DFT results

RPBE run on ZnLa2P2Te (P-6m2, hexagonal) (remark: doubtful: it includes the strain energy of another functional's geometry) finished: formation energy = -1.03 eV per atom
PBEsol run on monoclinic NaOH (P21/m, monoclinic) finished: formation energy = -1.36 eV per atom; vs lab value: NaOH (α, Cmcm): formation enthalpy -426.6 kJ/mol (298 K)
SCAN run on Zn4TeSeS2 (P-42m, tetragonal) finished: formation energy = -0.76 eV per atom
SevenNet-l3i5 (machine-learned potential) run on CaCd2P2 (P-3m1, trigonal) finished: formation energy = -0.58 eV per atom
r2SCAN run on PdSn4 (Ccce, orthorhombic) finished: formation energy = -0.17 eV per atom; vs lab value: formation enthalpy -135 kJ/mol
PBEsol run on In2SiGeO7 (Cm, monoclinic) finished: formation energy = -2.03 eV per atom
rev-vdW-DF2 run on GeBi2Te4 (R3m, rhombohedral), two-dimensional crystal, 1 layer finished: formation energy = -0.12 eV per atom
r2SCAN run on HfZrTi2O8 (I-4, tetragonal) (remark: doubtful: it includes the strain energy of another functional's geometry) finished: formation energy = -3.58 eV per atom
PET-MAD-S 1.6 (machine-learned potential) run on HfNb2CN2 (P-3m1, trigonal) finished: formation energy = -1.33 eV per atom
PBE run on Ga2AlSbAs2 (I-4m2) (remark: doubtful: it includes the strain energy of another functional's geometry) finished: formation energy = -0.30 eV per atom
LDA run on Tl2TiF6 (P-3m1, trigonal) finished: formation energy = -2.88 eV per atom
r2SCAN run on B20 FeSi (remark: doubtful: it includes the strain energy of another functional's geometry) finished: formation energy = -0.28 eV per atom; vs lab value: formation enthalpy -19.2 kcal/mol (FeSi type)